Simulation summary

formula	space group	theory	cell length a [Å]	lattice parameter b [Å]	cell parameter along the c axis [Å]	theoretical density [g cm⁻³]	avg. NN distance rNN [Å]	mean interatomic distance between potassium and its 6 nearest neighbouring atoms [Å]	experiment
orthorhombic potassium peroxide (KO)	Cmce, no. 64	r2SCAN	6.707	6.968	6.456	2.426	2.094	2.691	a = 6.736, b = 7.001, c = 6.479 Å (diffraction, on the paper's own axes), density = 2.4 g/cm³